Calculated properties

We ran LDA on the (100) surface of TiNbO4 (Cmmm) (6.6 Å film) and found that its work function Φ is 5.2 eV.
We ran GGA-PBEsol on HfO5W (#6) and found that its formation energy from the elements is -2.7 eV/atom.
We ran GGA-PBEsol on neutral Te on the In site (5-fold site) in a sheet of ordered InAlSe1.5Te1.5 (20-atom supercell, elemental reference states) (remark: doubtful: it includes the strain energy of another functional's geometry) and found that its formation enthalpy is 1.3 eV.
We ran PET-OMat-S (machine-learned potential) on ordered Si0.5Ge2.5N4 (#82) and found that its Voigt–Reuss–Hill shear modulus is 107.8 GPa, its Young's modulus (Voigt–Reuss–Hill average) is 272.7 GPa, its maximum zone-centre vibrational frequency of the computational cell is 841.7 cm-1 and its energy relative to the composition-weighted average of Ge3N4 and Si3N4 in their I-43d forms is 3.270 meV per atom.
We ran MACE-MPA-0 (machine-learned potential) on ordered W0.5Mo0.5 (#74) and found that its formation energy from the elements is 0.0 eV/atom.
When ordered Ta0.75Nb0.25As0.25P0.75 (#8) is calculated with r²SCAN, the crystallographic density D_x is 10.30 g cm⁻³, the mean nearest-neighbor separation is 2.539 angstrom, the lattice parameter a is 11.98 angstrom, the cell length b is 3.347 angstrom, the c-axis length is 6.737 angstrom and the lattice angle β of the conventional cell is 106.4 deg.
We ran GGA-PBEsol on neutral Ta on the Zn site (site 1 of 2) in O8Ta2Zn3 (#15) (26-site supercell) and found that its average outward relaxation of the first-neighbor shell around the defect is -0.062 angstrom and its maximum host-atom displacement Δr_max is 0.297 angstrom.
When rock-salt MgS (Fm-3m) is calculated with r²SCAN, the volume is 18 Å³ per atom. Measurements on MgS (Fm-3m) find a volume of 17.61 Å³/atom (diffraction).